Computed values

Crystal & Symmetry & expt. & Functional & Volume [Å³/atom] \\
\hline
PbS & R-3m & PbS (Fm-3m): volume 25.91 Å³/atom (150 K, diffraction) & rev-vdW-DF2 & 26.8 \\
Bi$_{10}$Cu$_{11}$Sb$_2$S$_{23}$ & Pm & - & r2SCAN & 22.6 \\